crystal; symmetry; method; result; expt.
CaThF4; P4/mmm; r²SCAN; net magnetic moment μ 0.00 Bohr magnetons per atom; -
NpCo2Al; Fm-3m; r²SCAN; "shear modulus μ 50.8 GPa; Young's modulus (Y) 134 GPa"; -
TiTcO4; #109; r2SCAN+U; "max. atomic moment 1.59 μB; net magnetization 0.00 T; energy gain of the FM state over the most stable alternative spin configuration -598 meV per magnetic atom"; -
SrCuN; Pnma; HSE; calculated band gap E_g 1.16 eV; -
LiIrB; #70; GGA-PBE; volume 12.4 A^3/atom; volume = 12.21 Å³/atom (diffraction)
Hf2Ge2TeSe; #129; r²SCAN; bulk modulus B_0 47 GPa; -
BeP2O6; #122; r²SCAN; "ρ 2.53 g/cm³; energy relative to competing phases -98 meV/atom; crystal binding energy relative to isolated atoms 5.55 eV per atom"; -
CsBiW2O8; #147; r²SCAN; volume 22.0 A^3/atom; -
Rb3Mo2I3Br6; #8; r2SCAN+rVV10; net magnetic moment μ 0.00 Bohr magnetons per atom; -
Cu3MoO6; #1; r²SCAN; net magnetic moment μ 0.00 Bohr magnetons per atom; -
TlAl3Te5; #160; r²SCAN; volume 34.1 A^3/atom; -
double half-Heusler Ti2FeNiSb2; -; GGA-PBE; volume 17.3 A^3/atom; -